CsEuBr3 (Pnma) by HSE06 => calculated band-gap energy 3.3 eV [expt.: optical gap = 2.9 eV (powder, diffuse reflectance)]
RbAgAl2Cl8 (P-3) by HSE06 => calculated band-gap energy 5.3 eV